Computed values

DFT-r2SCAN run on GeMn6N2Zn [Pmmn] finished: maximum on-site magnetic moment = 3.25 μB, saturation magnetic polarisation Js = 0.00 T, abs(P(EF)) = 0.00 %, energy of the lowest non-ferromagnetic order relative to the ferromagnetic state = -112 meV per magnetic atom
DFT-r2SCAN run on Co4Mn2PSi(112) surface [P4/mmm] finished: work function φ = 4.53 eV
r2SCAN+rVV10 run on RhSbTe [Pmn21], non-spin-polarized finished: cell volume per atom = 22.9 Å^3/atom
DFT-r2SCAN run on As6Ga8GeTe [F-43m] finished: bulk modulus B = 66 GPa
DFT-r2SCAN run on Al2O8Si2Sr [P-4] finished: net spin moment = 0.00 μB/atom
DFT-r2SCAN run on NiGe6 [P-3m1] finished: calculated density = 5.80 g/cm3, energy relative to competing phases = 41 meV atom⁻¹, cohesive energy of the solid = 4.02 eV/atom, density of states at the Fermi level = 0.14 per eV per atom
DFT-HSE06 run on Ga2Se4Zn [P21/m] finished: calculated smallest direct gap = 1.83 eV; vs expt.: Ga2Se4Zn (defective stannite, I-42m): band gap 2.44 eV (single crystal, 0 K, temperature-dependent optical absorption)
r2SCAN+U run on NiO5SrY2 [P212121] finished: E_form = -3.01 eV/atom
DFT-r2SCAN run on Ag2F11TaXe [C2/c] finished: E_form = -2.03 eV/atom
AFQMC on cohesion (with the RPA's size correction) run on AgS2Sc [P3m1] finished: AFQMC cohesive energy = 4.61 eV/atom, correlation fraction of the cohesive energy (E_coh^corr/E_coh) = 36 %
PBEsol+DMFT at 600 K with a fixed double counting run on CaN12NaNi2Ti8 [Pmma] finished: magnetic-ion character at the poorer band edge in DMFT, set to 0 if gapless or if a wide band determines the gap = 0.00 %
DFT-r2SCAN run on Cr4Co7Ga3 [R-3m] finished: rigidity modulus = 101 GPa, tensile modulus = 262 GPa